DFT results

| crystal | space group | system | measured | functional | result |
|---|---|---|---|---|---|
| HCdOCl | P63mc | bromine-for-chlorine substitution, 1 in 8 | - | r²SCAN | lattice constant a 3.703 Å; lattice constant c 10.34 Å; mean distance from the doped site to its 6 nearest neighbours 2.767 Å; change in volume per atom 1.240 % |
| GdPt3 | Pm-3m | - | a = 4.091 Å (diffraction) | PBEsol | lattice constant a 4.081 Å; density 18.15 g/cm³; mean distance to the nearest neighbour 2.885 Å; shortest distance between two atoms 2.885 Å |
| TlAs | - | (110) slab, about 9 Å thick | - | PBE | lattice constant a 4.484 Å; lattice constant b 6.341 Å; mean distance to the nearest neighbour 2.719 Å; height between the outermost atoms 7.310 Å |
| SnSb2Te4 | R-3m | - | a = 4.296, c = 41.546 Å (trigonal, XRD) | rev-vdW-DF2 | lattice constant a 4.367 Å; lattice constant c 41.50 Å |